Calculated properties

Q: What does rVV10 give for a nanosheet of Br₆Li₂Th in P3̄1m, No. 162 (2 ML)?
A: The electron affinity is 3.64 eV.

Task: estimate the EV93 result for Al₆NiRu₃ in Amm2, No. 38.
Answer: density of states within about 0.2 eV of the Fermi level 0.372 states/eV per atom

Task: estimate the r²SCAN result for a sulfur-for-chlorine substitution (S_{Cl}) (site 1 of 2) in Cl₄F₂Rb₂V in C2/m, No. 12 (sublattice concentration 1/16).
Answer: net spin moment of the cell 3 μB and largest spin moment on one atom 0.799 μB

Q: What does r2SCAN+D3(BJ) give for a phosphorus-for-selenium substitution (P_{Se}) (6-fold site) in Bi₈Se₃ in C2/m, No. 12 (sublattice concentration 1/9)?
A: The lattice constant a is 7.520 Å, the lattice constant b is 4.314 Å, the lattice constant c is 21.88 Å, the mean distance from the doped site to its 6 nearest neighbours is 2.949 Å and the change in volume per atom is -0.696 %.

Task: estimate the r²SCAN result for a neutral niobium-on-tellurium antisite (Nb_{Te}) (site 2 of 4) in NbSe₄Te₄W₃ in Pm, No. 6 (24-site supercell, all Δμ = 0 relative to the elemental phases) (remark: doubtful: it includes the strain energy of another functional's geometry).
Answer: formation energy 2.51 eV

Q: What does HSE06 give for a neutral germanium-on-aluminum antisite (Ge_{Al}) in AlCaGePt₂ in P4/nmm, No. 129 (supercell of 30 atoms)?
A: The density of states within about 0.4 eV of the Fermi level is 0.438 states/eV per atom.

Q: What does PBEsol give for Pb₁₂S₁₀SeTe in C2/m, No. 12?
A: The formation energy is -0.51 eV per atom.

Q: What does HSE06 give for a (110) film of Hf2ZnIn (about 8 Å thick, with Ga for the outermost In)?
A: The calculated band gap is 0.00 eV.

Q: What does PBEsol give for the (110) surface of Ta2Nb5 in I4/mmm (6.9 Å film)?
A: The work function is 4.75 eV.

Task: estimate the r2SCAN+rVV10 result for Si substituting for Al in Co2FeAl in Fm-3m (1 in 8).
Answer: net spin moment of the cell 41.01 μB and largest spin moment on one atom 2.971 μB

Task: estimate the PBEsol result for Cs₂NiRh₂S₄ in Fmmm, No. 69.
Answer: bulk modulus 24 GPa

Q: What does WC give for the (0001) facet of Al₄CoIr₂ in R3̄m, No. 166 (19.9 Å thick) (remark: doubtful: it includes the strain energy of another functional's geometry)?
A: The surface energy is 1.62 J/m².

Q: What does r2SCAN+D3(BJ)-ATM give for a neutral vacancy on the iridium sublattice (V_{Ir}) (4-fold site) in In₂Ir₂Sr in P4/nmm, No. 129 (supercell of 30 atoms)?
A: The density of states within about 0.4 eV of the Fermi level is 0.434 states/eV per atom.

Task: estimate the r²SCAN result for the (1 0 0) facet of LaSi₃Sr in Cmcm, No. 63 (9.0 Å thick).
Answer: work function 3.51 eV

Q: What does LDA give for N₂TaW in P3m1, No. 156?
A: The density of states within about 0.4 eV of the Fermi level is 0.602 states/eV per atom.

Task: estimate the PBEsol result for a neutral indium interstitial (Inᵢ) in In₃Ti₅ in Cmmm, No. 65 (32-atom host supercell, In-rich regime).
Answer: formation energy 3.23 eV

Task: estimate the PET-MAD-S 1.6 (machine-learned potential) result for a zirconium-for-scandium substitution (Zr_{Sc}) in As₂Ni₄Sc in P4₂/mnm, No. 136 (sublattice concentration 1/4).
Answer: substitution energy 0.25 eV

Q: What does optB88-vdW give for a neutral vacancy on the indium sublattice (V_{In}) (next to 1 N) in As₂GaIn₃N₂ in Cm, No. 8 (supercell of 48 atoms) (remark: doubtful)?
A: The net spin moment of the cell is 0.250 μB and the largest spin moment on one atom is 0.130 μB.

Q: What does r²SCAN give for the (100) surface of ScRhAu2 in I-4m2 (8.1 Å film)?
A: The work function is 4.15 eV.

Q: What does HSE06 give for the (101̄0) facet of AuBi in P6₃/mmc, No. 194 (4.0 Å thick) (remark: doubtful: it includes the strain energy of another functional's geometry)?
A: The surface energy is 0.25 J/m².

Q: What does HSEsol give for the (1 1 0) facet of La₂Mg in P4/mmm, No. 123 (7.9 Å thick) (remark: doubtful: it includes the strain energy of another functional's geometry)?
A: The surface energy is 0.81 J/m².

Q: What does vdW-DF2 give for a cadmium-for-lithium substitution (Cd_{Li}) in LiO₂RbZn in I4̄m2, No. 119 (sublattice concentration 1/5) (remark: doubtful: it includes the strain energy of another functional's geometry)?
A: The substitution energy is 4.23 eV.

Q: What does AM05 give for BLiO₃Zn in P1̄, No. 2?
A: The calculated widest gap near the Fermi level is 3.696 eV and the calculated gap between filled and empty levels is 3.696 eV.

Q: What does r²SCAN give for wolframite-type nickel(II) molybdate?
A: The largest spin moment on one atom is 1.608 μB.
In the lab, NiMoO4 (C2/m) shows an ordered moment of 1.45 μB (for Ni, 1.5 K, neutron powder diffraction).

Task: estimate the r2SCANh result for a bromine-for-iodine substitution (Br_{I}) in vacancy-ordered double perovskite cesium hexaiodotellurate(IV) (sublattice concentration 1/24).
Answer: calculated widest gap near the Fermi level 2.081 eV and calculated gap between filled and empty levels 2.081 eV
Experiment gives undoped Cs2TeI6 (Fm-3m) a band gap of 1.5 eV (indirect).

Q: What does DD-r2SCANH give for a neutral aluminum-on-gallium antisite (Al_{Ga}) (site 1 of 2) in AlGa₃N₄ in I4̄2m, No. 121 (supercell of 32 atoms)?
A: The calculated widest gap near the Fermi level is 4.213 eV and the calculated gap between filled and empty levels is 4.213 eV.
Experiment gives Al0.25Ga0.75N (alloy) an optical gap of 4.2 eV (film, nanostructure, 10 K, approximate absorption edge, waveguide layer in GaN quantum dot heterostructure, photoluminescence excitation).

Q: What does SevenNet-0 (machine-learned potential) give for Co₂NiPd in P6̄m2, No. 187?
A: The bulk modulus is 236 GPa.

Q: What does r²SCAN give for Sn substituting for Ge (site 2 of 3) in La2Pd3ZnGe4 in C222 (1 in 12)?
A: The lattice constant a is 6.141 Å, the lattice constant b is 6.152 Å, the lattice constant c is 10.46 Å, the mean distance from the doped site to its 4 nearest neighbours is 2.639 Å and the change in volume per atom is 1.308 %.

Task: estimate the TM result for a zirconium-for-yttrium substitution (Zr_{Y}) in Pt₉SbY₂ in P4/mmm, No. 123 (sublattice concentration 1/4).
Answer: density of states within about 0.4 eV of the Fermi level 0.448 states/eV per atom

Q: What does PET-OMat-S (machine-learned potential) give for Au₅CuMg₄ in P4/mmm, No. 123?
A: The elastic constant C44 is 49.03 GPa and the Poisson's ratio (Hill average) is 0.345.

Q: What does PBEsol give for the (0 1 0) facet of BaGaIn₂ in Amm2, No. 38 (5.0 Å thick)?
A: The density of states within about 0.2 eV of the Fermi level is 0.597 states/eV per atom.

Task: estimate the r²SCAN result for Pb substituting for V (site 1 of 2) in V2CrGaO6 in R3 (1 in 8).
Answer: lattice constant a 5.077 Å, lattice constant c 13.69 Å, mean distance from the doped site to its 6 nearest neighbours 2.372 Å and change in volume per atom 3.129 %